r2SCAN predicts that ZrIr2 (space group I-42d, #122) (spin-paired calculation) has an atomic volume of 16.7 A^3/atom. As measured, ZrIr2 (Fd-3m) has a volume of 16.61 Å³/atom (diffraction).
r2SCAN predicts that LiSi11BO24 (space group P1) has an atomic volume of 20.5 A^3/atom.
r2SCAN+rVV10 gives MgBe2N2 (space group Pnma) an atomic volume of 7.6 A^3/atom. When MgBe2N2 (P-3m1) is measured, the volume is 7.70 Å³/atom (diffraction).
HSE06+D3 predicts that Tl5Se2Br (space group I4/mcm, #140) has an atomic volume of 29.0 A^3/atom.
r2SCAN+rVV10 gives AuSbTe (space group C2/c, #15) an atomic volume of 27.2 A^3/atom.
r2SCAN predicts that bismuth copper oxyselenide (BiCuOSe) (space group P4/nmm, #129) has an atomic volume of 17.3 A^3/atom.
r2SCAN gives alpha-sodium hydroxide (space group Cmcm, #63) an atomic volume of 10.5 A^3/atom. Experiment gives NaOH (P21/m) a volume of 10.98 Å³/atom (diffraction).
PBE gives Li5Pt2 (space group Cmmm, #65) an atomic volume of 14.3 A^3/atom.
r2SCAN predicts that Pb8Zn3F22 (space group P1, #1) has an atomic volume of 14.7 A^3/atom.
PBE gives CsAu2Ge2 (space group I4/mmm, #139) an atomic volume of 29.5 A^3/atom.
PBE gives β-ZrSi (space group Cmcm) an atomic volume of 17.7 A^3/atom. In the lab, ZrSi (Cmcm) shows a volume of 17.49 Å³/atom (diffraction).
r2SCAN+rVV10 predicts that molybdenum trisulfide (MoS3) (space group P2_1/m, #11) (spin-paired calculation) has an atomic volume of 19.6 A^3/atom.
HSE06 gives CeHfN2 (space group R-3m, #166) an atomic volume of 13.8 A^3/atom.
PBEsol gives LaNi2Th2N5 (space group Immm, #71) an atomic volume of 13.4 A^3/atom.
r2SCAN+rVV10 predicts that Tl2HgSnTe4 (space group I-42m, #121) has an atomic volume of 32.5 A^3/atom. Experimentally, Tl2HgSnTe4 (I-42m) has a volume of 31.54 Å³/atom (175 K, diffraction).
r2SCAN predicts that Pd6Ge2P (space group P-62m) has an atomic volume of 14.7 A^3/atom.
r2SCAN+rVV10 predicts that ScInF6 (space group P2/c) has an atomic volume of 13.9 A^3/atom.
r2SCAN predicts that ZrIr (space group Pm-3m) has an atomic volume of 17.9 A^3/atom. When it is measured, the volume is 18.26 Å³/atom (diffraction).
PBE gives Pa3Sc (space group Pm-3m) an atomic volume of 24.7 A^3/atom.
r2SCAN+rVV10 gives Na3ScBr6 (space group R3) an atomic volume of 28.3 A^3/atom. When Na3ScBr6 (P-31c) is measured, the volume is 29.78 Å³/atom (diffraction).
r2SCAN gives KLu2AgS4 (space group R3m, #160) an atomic volume of 23.6 A^3/atom.
r2SCAN predicts that LiLu2Ru (space group Fm-3m, #225) has an atomic volume of 19.3 A^3/atom.
r2SCAN gives Ba2ZnGe2OSe2S4 (space group P-421m) an atomic volume of 26.0 A^3/atom.
r2SCAN predicts that PbTh(PO4)2 (space group I-4m2) has an atomic volume of 13.7 A^3/atom.